Computed values

Crystal & Symmetry & System & Theory & Volume [Å³/atom] & measured \\
\hline
TiMo$_4$ & I4/m & - & DFT-r2SCAN & 15.6 & - \\
Rh$_{13}$Pt$_3$ & Amm2 & - & DFT-r2SCAN & 14.0 & - \\
Y$_8$C$_3$N & R$\bar{3}$m & - & r2SCAN+rVV10 & 22.3 & - \\
Sc$_5$Se$_6$ & C2/m & - & DFT-r2SCAN & 21.8 & - \\
ZrGe & Pnma & - & r2SCAN+rVV10 & 18.6 & - \\
Sc$_4$BiS$_2$ & Cmcm & - & DFT-r2SCAN & 20.9 & - \\
Mg$_2$NbN$_3$ & P2$_1$/c & - & DFT-r2SCAN & 10.5 & - \\
SrCuBi & P6$_3$/mmc & - & DFT-r2SCAN & 27.7 & - \\
Sc$_3$Zr$_2$N$_4$ & C2/m & - & DFT-r2SCAN & 13.1 & - \\
Zr3C2Bi & P63/mmc & - & r2SCAN+rVV10 & 16.7 & - \\
AgCd2GaS4 & I-42m & - & DFT-HSE06 & 23.6 & AgCd2GaS4 (Pmn21): volume 23.30 Å³/atom (293 K, diffraction) \\
Pt3Se4 & R-3m & - & DFT-r2SCAN & 20.8 & - \\
K2ZnTe2 & Ibam & - & DFT-HSE06 & 36.2 & - \\
MgNi$_3$Si$_2$ & Imma & - & DFT-r2SCAN & 12.9 & - \\
Hf$_2$Zn & I4/mmm & - & r2SCAN+rVV10 & 19.3 & - \\
Hg2SiF5 & P21/m & - & r2SCAN+rVV10 & 16.2 & - \\
Bi$_2$FeO$_6$ & P321 & - & DFT-r2SCAN & 13.0 & - \\
Na$_3$Ag$_3$W$_2$O$_6$F$_6$ & R$\bar{3}$ & - & DFT-r2SCAN & 13.5 & volume 13.63 Å³/atom (diffraction) \\
NdSb & P4/mmm & no spin & DFT-r2SCAN & 29.0 & NdSb (Fm-3m): volume 31.82 Å³/atom (diffraction) \\
CaSc2O4 & Pnma & - & r2SCAN+rVV10 & 11.6 & volume 11.80 Å³/atom (diffraction) \\
WSi & P2$_1$3 & - & DFT-r2SCAN & 14.3 & - \\
NiAs-type ScTe & P63/mmc & - & DFT-PBEsol & 24.5 & - \\
HfTe$_4$ & P4/mcc & - & rev-vdW-DF2 & 30.9 & - \\
Nb$_2$O$_5$ & Cmmm & - & DFT-r2SCAN & 13.8 & Nb2O5 (C2/c): volume 11.91 Å³/atom (diffraction) \\
Ta$_2$Ga & I4/mcm & - & DFT-r2SCAN & 16.8 & - \\
Ta$_3$Ni$_7$ & C2/m & - & r2SCAN+rVV10 & 12.4 & - \\
TaV$_2$N$_3$ & C2/m & - & DFT-r2SCAN & 9.8 & - \\
Hg$_2$SnSiAs$_4$ & I$\bar{4}$ & - & r2SCAN+rVV10 & 25.9 & - \\
Cu$_2$Zn$_3$(PO$_4$)$_4$ & P1 & - & r2SCAN+U & 11.4 & - \\
MnIn$_2$F$_6$ & P$\bar{1}$ & - & HSE06+D3 & 13.7 & - \\
SrNi$_4$O$_8$ & R$\bar{3}$m & - & DFT-r2SCAN & 12.7 & - \\
Ti$_3$ZnN & Cmcm & - & r2SCAN+rVV10 & 13.4 & - \\